{"compound": "NiAs-type titanium monosulfide", "method": "DFT (PBEsol)", "lattice constant a [Å]": 3.207, "c lattice constant [Å]": 6.412, "experimental value": "a = 3.299, c = 6.38 Å (diffraction)"}
{"compound": "NbSeSBr2", "space_group": "No. 8", "method": "rev-vdW-DF2", "directionally averaged hole effective mass (harmonic mean) [m_0]": 1.629}
{"compound": "CdInAlO4", "space_group": "R3m", "system": "(11-20) surface, 6.7 Å film", "method": "DFT (PBE)", "specific surface energy [J/m2]": 0.74}
{"compound": "3R-TaS2", "space_group": "R3m", "system": "sheet, 2 layers", "method": "DFT (r2SCAN)", "vacuum work function [eV]": 6.07, "experimental value": "TaS2 (P63/mmc): work function = 5.6 eV"}
{"compound": "LiScTe4", "space_group": "No. 14", "method": "DFT (PBEsol)", "remark": "without LO-TO splitting", "ω_max(Γ) [cm^-1]": 289}
{"compound": "orthorhombic germanium monosulfide", "system": "free-standing 2D crystal, 2 layers", "method": "rev-vdW-DF2", "ionization potential (IP) [eV]": 5.10, "experimental value": "GeS (orthorhombic (GeS-type, Pnma)): ionisation energy = 5.7 eV (photoemission)"}
{"compound": "FeBi2Se4", "space_group": "No. 166", "method": "MACE-MPA-0 (machine-learned potential)", "remark": "doubtful: it includes the strain energy of another functional's geometry", "E_form [eV per atom]": -0.22}
{"compound": "hexagonal cadmium telluride(10-10)", "system": "4.0 Å film", "method": "DFT (PBE)", "calculated band gap [eV]": 1.70, "experimental value": "CdTe (P63mc): band gap = 1.47 eV (film, UV-Vis absorption)"}
{"compound": "ordered In0.5Ga0.5P", "space_group": "No. 156", "system": "neutral P-on-Ga antisite, 36-atom cell", "method": "DFT (PBE)", "average displacement of first-nearest-neighbor atoms away from the defect site [Å]": 0.005, "maximum displacement of a host atom from its unrelaxed position [Å]": 0.170}
{"compound": "Fe3CoB2", "space_group": "Fmm2", "method": "MACE-MPA-0 (machine-learned potential)", "E_form [eV per atom]": -0.30}
{"compound": "Mg3ZnCd2Te6", "space_group": "No. 157", "method": "PET-OMat-S (machine-learned potential)", "cell volume per atom [Å³/atom]": 34.2}
{"compound": "ZrTiSi2", "space_group": "Pmn21", "system": "(100) surface, 7.4 Å film", "method": "rev-vdW-DF2", "vacuum work function [eV]": 3.97}
{"compound": "ordered Ga0.5Al0.5N(100)", "space_group": "No. 31", "system": "4.7 Å film", "method": "DFT (PBEsol)", "specific surface energy [J/m2]": 2.24}
{"compound": "Pt2SSe2Te", "space_group": "No. 156", "system": "neutral Pt-site vacancy (next to 6 Se), 24-atom cell, from the pure elements", "method": "r2SCAN+D3(BJ)", "defect formation energy [eV]": 3.02}
{"compound": "wurtzite SnC", "space_group": "P63mc", "system": "(11-20) surface, 8.9 Å film, hydrogen-capped", "method": "HSE06@PBE", "calculated E_g^dir [eV]": 3.038}
{"compound": "ordered GaSe0.75S0.25", "space_group": "No. 156", "system": "neutral Se-on-S antisite, 32-atom cell, from the pure elements", "method": "SevenNet-0+D3(BJ) (machine-learned potential)", "defect formation energy [eV]": 0.23}
{"compound": "HfZrCN", "space_group": "R3m", "system": "(11-20) surface, 6.5 Å film", "method": "rev-vdW-DF2", "remark": "doubtful: it includes the strain energy of another functional's geometry", "specific surface energy [J/m2]": 3.52}
{"compound": "NiFe(100)", "space_group": "No. 12", "system": "8.2 Å film", "method": "DFT (PBE)", "specific surface energy [J/m2]": 2.02}
{"compound": "HfZr2TiN4", "space_group": "No. 160", "system": "neutral Zr-site vacancy (site 2 of 2), 32-atom cell", "method": "DFT (PBEsol)", "density of states within about 0.4 eV of the Fermi energy [states/eV per atom]": 0.300}
{"compound": "GaAlO3", "space_group": "No. 155", "method": "HSE06@PBE", "calculated band gap [eV]": 6.17, "experimental value": "GaAlO3 (alloy, R-3c): band gap = 6.45 eV (film, XPS energy-loss onset)"}
{"compound": "scandium tantalate (ScTaO4)", "space_group": "No. 119", "method": "DFT (r2SCAN)", "directionally averaged hole effective mass (harmonic mean) [m_0]": 1.822}
{"compound": "boron nitride (BN)", "space_group": "No. 216", "system": "(110) slab, 5.1 Å film", "method": "DFT (PBE)", "remark": "doubtful: it includes the strain energy of another functional's geometry", "specific surface energy [J/m2]": 3.03}
{"compound": "Li3SbS3", "space_group": "R-3", "method": "PET-OMat-S (machine-learned potential)", "cell volume per atom [Å³/atom]": 20.7}
{"compound": "gallium(II) sulfide (GaS)", "space_group": "No. 166", "system": "neutral S self-interstitial, under +2.4% of biaxial strain in the (0001) plane, 52-atom cell", "method": "PBE+D3(BJ)", "maximum displacement of a host atom from its unrelaxed position [Å]": 1.034}